We ran DFT-PBEsol on CNTi<sub>2</sub>V<sub>2</sub> (I-4m2) and found that its density of states within about 0.2 eV of the Fermi level is 0.607 states/eV per atom.
When rutile O<sub>2</sub>Sn (P4<sub>2</sub>/mnm) is calculated with DFT-PBE (remark: without LO-TO splitting), the highest zone-center phonon frequency is 707 cm⁻¹. In the lab, it shows a highest zone-centre phonon of 779.2 cm⁻¹ (rutile, powder, Raman).
We ran PBE+SOC on Mg7La (P4/mmm) (-1% biaxial strain in the (001) plane) and found that its density of states at the Fermi level is 0.534 states/eV per atom.
When TaNb3 (Pm-3n) is calculated with MACE-MPA-0 (machine-learned potential), the lowest optical phonon at the zone centre (negative if imaginary) is 72.43 cm⁻¹.
When A15 Mo3Ga (Pm-3n) is calculated with DFT-PBEsol, the volume is 14.8 Å³ per atom. In experiments on Mo3Ga (Pm-3n), the volume is 15.06 Å³/atom (40 K, diffraction).
We ran DFT-r2SCAN on O<sub>3</sub>ScY (R32) and found that its density is 4.599 g/cm³, its mean distance to the nearest neighbour is 2.156 Å, its lattice constant a is 5.582 Å, its lattice constant c is 14.60 Å and its mean distance from the Y site to its 6 nearest neighbours is 2.278 Å. In the lab, O3ScY (perovskite, Pnma) shows a density of 4.931 g/cm³ (from unit-cell volume).
When HgSnZn<sub>2</sub> (F-43m) (pressurized to 3 GPa) is calculated with PBE+D3(BJ), the mean Fermi velocity is 11.70 10⁵ m/s.
We ran SevenNet-0+D3(BJ) (machine-learned potential) on Ga<sub>3</sub>InSe<sub>2</sub>Te<sub>2</sub> (P3m1) (-2.4% biaxial strain in (0001), no Poisson relaxation) (remark: without LO-TO splitting) and found that its highest zone-center phonon frequency is 278 cm⁻¹.
We ran DFT-PBE on BiNb (I4<sub>1</sub>md) (-1.6% (001) biaxial strain) and found that its volume is 23.1 Å³ per atom.
We ran DFT-PBE on Mn<sub>2</sub>PTi (I4<sub>1</sub>/amd) and found that its volume is 12.3 Å³ per atom.
We ran PET-OMAD-S (machine-learned potential) on rock-salt AlP (Fm-3m) and found that its volume is 15.9 Å³ per atom.
We ran MACE-MPA-0 (machine-learned potential) on HgO<sub>6</sub>Pt<sub>3</sub> (Cmmm) and found that its lowest optical phonon at the zone centre (negative if imaginary) is 71.07 cm⁻¹.
When AlGa<sub>4</sub>In<sub>3</sub>P<sub>8</sub> (R3m) is calculated with DFT-HSE06, the calculated smallest direct gap is 1.961 eV.
When O<sub>6</sub>Pb<sub>2</sub>TiZr (Pmm2) (relaxed from a Pmm2 structure) is calculated with DFT-PBE (remark: doubtful), the hole mass (harmonic mean over directions) is 0.576 m_e.
We ran DFT-PBE on O<sub>8</sub>SiSn<sub>3</sub> (Cmmm) and found that its lattice constant a is 6.595 Å, its lattice constant b is 6.614 Å, its lattice constant c is 6.214 Å, its density is 6.275 g/cm³, its mean distance to the nearest neighbour is 1.929 Å and its shortest distance from Sn to its first shell of neighbours is 2.032 Å.
When an isolated sheet of As<sub>2</sub>S<sub>3</sub> (uniaxial strain ε<sub>yy</sub> = +2%, y in-plane and ⊥ shortest lattice vector) is calculated with DFT-PBEsol (remark: without LO-TO splitting), the highest zone-center phonon frequency is 398 cm⁻¹.
We ran DFT-PBEsol on GeN<sub>2</sub>Sn (Ima2) (+1.5% (010) biaxial strain) and found that its calculated smallest direct gap is 1.573 eV.
When Ge2N2O (Cmc21) is calculated with DFT-PBEsol, the calculated smallest direct gap is 2.932 eV.
When MoS<sub>8</sub>W<sub>3</sub> (P-6m2) is calculated with rVV10, the elastic constant C33 is 57.19 GPa and the elastic constant C44 is 14.21 GPa.
We ran DFT-PBE on HfO<sub>6</sub>SnSr<sub>2</sub> (P4/mmm) (pressurized to 3 GPa) and found that its volume is 13.8 Å³ per atom.
When RbKCd2F6 (Fm-3m) is calculated with DFT-PBE, the mean electron effective mass is 0.44 electron masses.
We ran DFT-PBE on Ag<sub>3</sub>LiO<sub>2</sub> (Ibam) (strained +1.12% in shear between [010] and [001]) and found that its calculated band gap is 0.84 eV.
We ran MACE-MPA-0 (machine-learned potential) on GeS (R3m) (-3% biaxial strain in the (0001) plane) (remark: doubtful: it relaxed to a cell whose proportions differ from the given one's by over 8%) and found that its volume is 20.9 Å³ per atom. As measured, unstrained GeS (Pnma) has a volume of 20.48 Å³/atom (diffraction).
When CdGe<sub>2</sub>O<sub>5</sub>Sn (P3m1) (with the lattice vectors of ZnGe<sub>2</sub>SnO<sub>5</sub>) is calculated with DFT (LDA), the density of states within about 0.2 eV of the Fermi level is 0.102 states/eV per atom.
We ran DFT-PBEsol on Zr3SiO8 (C2/m) and found that its calculated band gap is 2.36 eV.
When HfWO5 (Pmn21) (-2.4% uniaxial strain along [100]) is calculated with PET-OMat-S (machine-learned potential), the energy relative to the unstrained cell is 6.957 meV/atom and the uniaxial stress, positive in tension is -6.416 GPa.
We ran PW91 on GaB2As3 (Imm2) (+0.5% biaxial strain in the (001) plane) and found that its hole mass (harmonic mean over directions) is 0.199 m_e.
When Ba<sub>2</sub>BiNbO<sub>6</sub> (P4/mmm) is calculated with LAK, the density of states within about 0.2 eV of the Fermi level is 0.107 states/eV per atom.
When Ni<sub>2</sub>PdPt (P2/m) is calculated with DFT-PBEsol, the mean distance from the Pd site to its 12 nearest neighbours is 2.629 Å.
When CaO<sub>6</sub>Sn<sub>2</sub>Sr (P4/mmm) is calculated with MACE-MPA-0 (machine-learned potential), the volume is 13.7 Å³ per atom.
We ran DFT-r2SCAN on As<sub>3</sub>In<sub>4</sub>P (Cm) and found that its mean electron effective mass is 0.03 electron masses.
When Cu2Se (Pn-3m) is calculated with DFT-r2SCAN, the density is 4.928 g/cm³, the mean distance to the nearest neighbour is 2.242 Å, the lattice constant a is 5.178 Å and the mean distance from the Se site to its 4 nearest neighbours is 2.242 Å. In the lab, Cu2Se (phase not stated) shows a density of 6.75 g/cm³ (303 K).